Computed values

tetragonal Ga₂AlAs₃ (P4̄m2, tetragonal), ε_biax = +3% in the (110) plane by PBEsol (remark: doubtful) → E_strain 13.27 meV/atom
hexagonal Rb₅AgTe₃ (P6̄2m, hexagonal), at 4 GPa by LDA → harmonic mean of the directional hole effective masses 0.785 mₑ
NiO (R-3m) by TASK → maximum local spin moment 1.616 μ_B [experimental value: ordered moment = 1.8 μB (NaCl type, rhombohedrally distorted, for Ni)]
trigonal AuCu₅Sn₆ (P3̄m1, trigonal), +0.75% axial strain in the [0001] direction by optB86b-vdW → computed band-gap energy 0.0 eV
wurtzite InAs (P6₃mc, hexagonal), strained +0.75% in shear between [11̄00] and [112̄0] by PET-MAD-S 1.6 (machine-learned potential) → lowest zone-center optical phonon frequency (negative if imaginary) 48.57 cm^-1
InGa2Sb3 (P3m1) by LDA → atomic volume 30 A^3/atom
cubic Mg₂AuGe (F4̄3m, cubic) by r2SCAN → enthalpy of formation -0.1 eV/atom
hexagonal LiZnSb by SCAN (remark: doubtful: it includes the strain energy of another functional's geometry) → enthalpy of formation -0.4 eV/atom
cubic TiSiO₄ (F4̄3m, cubic) by PBE → enthalpy of formation -2.9 eV/atom
orthorhombic Cr₂AsBr₂I (Pmm2, orthorhombic) by rev-vdW-DF2 → enthalpy of formation -0.4 eV/atom
orthorhombic tridymite (SiO₂) (C222₁, orthorhombic), +1% axial strain in the [100] direction by non-SCC DFTB (tight binding) → E_strain 0.195 meV/atom, axial stress under uniaxial loading (tensile positive) 0.448 GPa
WMoO6 (Pmc21), +1.5% biaxial strain in the (001) plane by HSE06@PBE → computed band-gap energy 3.2 eV
tetragonal TaNbRu₂ (P4/mmm, tetragonal), +1.6% biaxial strain parallel to (001), zero out-of-plane strain by rev-vdW-DF2 → mean density of states in a window of roughly ±0.2 eV centred on EF 0.907 states/eV per atom, ⟨vF⟩ 3.728 10⁵ m/s
cubic Ni (Fm3̄m, cubic) by r2SCAN → atomic volume 11 A^3/atom [experimental value: volume = 10.94 Å³/atom (293 K, diffraction)]
In4P3As (Cm) by PET-OMAD-S (machine-learned potential) → K0 62 GPa
orthorhombic Al₃P₂As (Imm2, orthorhombic) by PBEsol (remark: without LO-TO splitting) → ω_max(Γ) 431 cm^-1
hexagonal NbVN₂ (P6̄, hexagonal), ε_biax = +3% in the (0001) plane by r2SCAN → atomic volume 10 A^3/atom
monoclinic Co₇Cu (C2/m, monoclinic) by WC → mean density of states in a window of roughly ±0.2 eV centred on EF 1.087 states/eV per atom, spin polarisation of the electronic states near the Fermi level -71.93 %, maximum local spin moment 1.667 μ_B
tetragonal Ba₂ZrPbO₆ (I4/m, tetragonal), +1.6% biaxial strain parallel to (001), zero out-of-plane strain by MACE-MPA-0 (machine-learned potential) → E_strain 7.065 meV/atom, average in-plane stress (σxx + σyy)/2 (tensile > 0) 4.303 GPa
cubic Lu₄Se₃S (Pm3̄m, cubic) by rev-vdW-DF2 (remark: doubtful) → mean density of states in a window of roughly ±0.2 eV centred on EF 0.404 states/eV per atom
monoclinic ZnIn₄GeN₆ (Cm, monoclinic) by PBE → mass density 6.483 g/cc, ⟨dNN⟩ 2.015 angstrom, a 5.989 angstrom, b-axis lattice constant 10.40 angstrom, cell length c 5.601 angstrom, β angle of the conventional unit cell 90.00 degrees
cubic NbCo₂ (Fd3̄m, cubic), ε_biax = -0.5% in the (111) plane by PBEsol → atomic volume 12 A^3/atom [experimental value: unstrained NbCo2 (Fd-3m): volume = 12.95 Å³/atom (diffraction)]
orthorhombic VWO₅ (Pmn2₁, orthorhombic), magnetic ordering: ferromagnetic by PBE (remark: doubtful) → mean density of states in a window of roughly ±0.4 eV centred on EF 0.164 states/eV per atom, spin polarisation of the electronic states near the Fermi level 49.34 %
ZrTiSn₂S₈, two-dimensional crystal, both in-plane lattice constants changed by +4% by PBE → E_vac − E_CBM 6.3 eV
hexagonal Nb₃TiN₄ (P6̄m2, hexagonal), at the lattice parameters of Nb₃VN₄ by PBE → mean density of states in a window of roughly ±0.2 eV centred on EF 0.334 states/eV per atom
PbTi2ZrS6 (P4/mmm) by SevenNet-0 (machine-learned potential) (remark: doubtful: it relaxed to a cell whose proportions differ from the given one's by over 8%) → atomic volume 20 A^3/atom
trigonal Ge₇C (P3m1, trigonal), ε_biax = +1.6% in the (0001) plane by PET-MAD-S 1.6 (machine-learned potential) → E_strain 5.441 meV/atom, average in-plane stress (σxx + σyy)/2 (tensile > 0) 2.634 GPa
trigonal Mg₃STe₂ (P3̄m1, trigonal) by PBEsol → harmonic mean of the directional hole effective masses 0.318 mₑ
trigonal Cu₂InGaO₄ (P3̄m1, trigonal) by WC → elastic stiffness c33 422.4 GPa, elastic stiffness c44 17.63 GPa, Poisson's ratio (Hill) 0.376, longitudinal sound speed in the polycrystalline material 5.713 km/s, polycrystalline transverse sound velocity 2.551 km/s, Debye temperature from elastic constants 369.9 K
V₂S₃Se, two-dimensional crystal, at the lattice parameters of Mo₂S₃Se by r2SCAN → magnetic moment per atom 0.3 Bohr magnetons per atom
orthorhombic BaSrF₄ (Pmn2₁, orthorhombic), strained +1.2% in shear between [010] and [100] by PBE → ⟨dNN⟩ 2.522 angstrom, shortest center-to-vertex distance in the Sr coordination polyhedron 2.454 angstrom, maximum first-shell bond length around strontium 2.689 angstrom
rhombohedral Sc₂MgHfO₆ (R3̄, rhombohedral), at 3 GPa by r²SCAN+rVV10 (remark: doubtful) → harmonic mean of the directional hole effective masses 1.132 mₑ